DFT results

A neutral In_Ga center (next to 1 As and 3 P) in trigonal AsGaInP (P3m1, #156) (relative to the pure elements, supercell of 32 atoms) was studied in DFT-PBEsol (remark: doubtful), where its E_f equals 0.2 eV. Within DFT-PBE, the (111) surface of Fe3Ge (Pm-3m) (4.1 Å film) is found to have a work function Φ of 4.7 eV. Within DFT-PBE, a Ga_Sn center in CSnTi2 MAX phase (P63/mmc, #194) (1/8 substitution) is found to have a cell parameter a of 3.161 angstrom, a c-axis length of 13.77 angstrom, a mean distance between the dopant and its 12 nearest neighbours of 3.046 angstrom and a ΔV/V (per-atom volumes) of -1.075 %. Within DFT-PBE, a Ge_As center in rhombohedral As2NaSn2 (R-3m, #166) (1/14 substitution) is found to have a DOS within ~0.4 eV of EF of 0.301 states/eV per atom. The (11-20) facet of rhombohedral B2NP (R3m, #160) (8.7 Å thick film) was studied in DFT-PBE, where its E_surf equals 0.4 J m-2. Cd3ZnTeS3 (R3m) was studied in PET-MAD-S 1.6+D3(BJ) (machine-learned potential), where its average volume per atom equals 26 Å³/atom. trigonal ordered Sn0.25Ge1.75C (P3m1, #156) was studied in DFT-PBE (remark: doubtful), where its DOS within ~0.4 eV of EF equals 0.158 states/eV per atom. tetragonal In2MoO6 (P42/mnm, #136) was studied in PBEsol0, where its calculated band gap Eg equals 2.9 eV. Within DFT (LDA), the (001) facet of anti-rutile dititanium nitride (7.5 Å thick film) is found to have a work function Φ of 3.4 eV. Within DFT-PBEsol, trigonal N3NbTaTi (P3, #143) is found to have a DOS within ~0.4 eV of EF of 0.250 states/eV per atom. The (001) facet of tetragonal gamma-lithium aluminate (7.8 Å thick film) was studied in revTPSS, where its calculated band gap Eg equals 4.0 eV. A neutral Ru-on-Ir antisite (site 3 of 3) in Ru3Ir5 (Amm2) (32-atom cell, Ir-rich) was studied in MACE-MPA-0 (machine-learned potential), where its E_f equals -0.1 eV. The (110) facet of cubic AlCoNi (F-43m, #216) (3.9 Å thick film) was studied in DFT (LDA) (remark: doubtful: it includes the strain energy of another functional's geometry), where its E_surf equals 1.8 J m-2. Within PET-OMat-S (machine-learned potential), a Nb_Mo center in trigonal MoSTe3W (P3m1, #156) (1/4 substitution) (remark: doubtful: it includes the strain energy of another functional's geometry) is found to have a substitution energy of -0.9 eV. Within DFT-PBEsol, a neutral S_Al center in rhombohedral Al2CS (R-3m, #166) (28-site supercell) is found to have an average outward breathing displacement of the defect's nearest neighbours of -0.160 angstrom and a maximum atomic displacement in the host lattice of 0.165 angstrom. Experimentally, bulk SnS (Pnma) has a band gap of 1.01 eV (powder, diffuse reflectance spectroscopy). Within DFT-PBE, the (010) surface of SnS (Pnma) (8.0 Å film) is found to have a calculated band gap Eg of 1.1 eV. The (001) facet of orthorhombic C2Hf3N (Immm, #71) (4.9 Å thick film) was studied in DFT-PBE, where its DOS within ~0.2 eV of EF equals 0.608 states/eV per atom. Within DFT-PBEsol, the (010) surface of GeSi2N4 (P21/m) (4.4 Å film) is found to have an EA of 5.2 eV. W2Se3Te (Pmc21) was studied in PBE+D3(BJ), where its polycrystalline shear modulus in the Voigt-Reuss-Hill approximation equals 43.20 GPa, its E_VRH equals 102.5 GPa, its polycrystalline Poisson's ratio ν (Hill average) equals 0.186 and its hole eff. mass (directional harmonic avg.) equals 0.948 m0. Within PBE+D3(BJ), a sheet of BiTaS2Se2 (Cm) (1 layer) is found to have a ΔHf of -0.4 eV/atom. The (010) facet of orthorhombic AuMn3Pd2 (Cmmm, #65) (6.0 Å thick film) was studied in DFT-PBE, where its DOS within ~0.2 eV of EF equals 0.585 states/eV per atom, its spin polarisation near the Fermi level equals -39.35 % and its largest on-site spin moment equals 4.312 μ_B. The (11-20) facet of trigonal AlHSnSr (P3m1, #156) (4.5 Å thick film) was studied in DFT-r2SCAN, where its film thickness measured between the outermost atomic centers equals 4.405 angstrom and its shortest interatomic distance d_min equals 1.668 angstrom. Within DFT-r2SCAN, monoclinic Al4AsPSb2 (Cm, #8) is found to have a cell parameter a of 13.83 angstrom, a cell length b of 4.153 angstrom, a c-axis length of 7.192 angstrom, a density of 3.734 g/cc, an average nearest-neighbor distance of 2.475 angstrom and a conventional unit cell angle β of 99.99 deg. The (001) surface of SrPtSi (P213) (12.9 Å film) was studied in DFT-PBEsol, where its average nearest-neighbor distance equals 2.579 angstrom, its film thickness measured between the outermost atomic centers equals 11.59 angstrom and its shortest interatomic distance d_min equals 2.283 angstrom.